First-principles data

hexagonal PdFe₃ (space group P6̄m2) | PET-OMat-S (machine-learned potential) | shear modulus (Hill average) 111.5 GPa | Young's modulus (Hill average) 270.9 GPa | elastic constant C11 318.6 GPa | elastic constant C12 77.68 GPa | elastic constant C13 67.87 GPa | elastic constant C33 361.0 GPa
wurtzite gallium monoarsenide (space group P6₃mc), +0.75% uniaxial strain along [0001] | PBE | energy relative to the unstrained cell 0.449 meV/atom | uniaxial stress, positive in tension 0.847 GPa
tetragonal ordered Ge₀.₁Si₀.₉ (space group I4̄) | GW (G₀W₀@PBE) | calculated smallest direct gap 1.687 eV
orthorhombic WVTi₂Si₈ (space group C222) | r2SCAN | density of states within about 0.4 eV of the Fermi level 0.325 states/eV per atom
trigonal ordered Sn₀.₅Ge₀.₅S₀.₅Se₁.₅ (space group P3m1) | r2SCAN+D3(BJ) | mean electron effective mass 0.38 m_e
orthorhombic ScNaSe₂O₆ (space group Pnma), +2.25% shear strain between [010] and [100] | PBEsol (remark: doubtful: the cell isn't fully relaxed) | calculated smallest direct gap 3.845 eV; vs measured: unstrained ScNaSe2O6 (Pnma): optical gap = 5.5 eV (298 K, UV-vis diffuse reflectance)
fluorite magnesium difluoride (space group Fm3̄m) | r2SCAN+D3(BJ) | mean electron effective mass 0.51 m_e
orthorhombic ordered Ge₀.₅Si₀.₅C (space group Amm2) | PET-OMat-S (machine-learned potential) (remark: doubtful: it includes the strain energy of another functional's geometry) | formation energy 0.53 eV/atom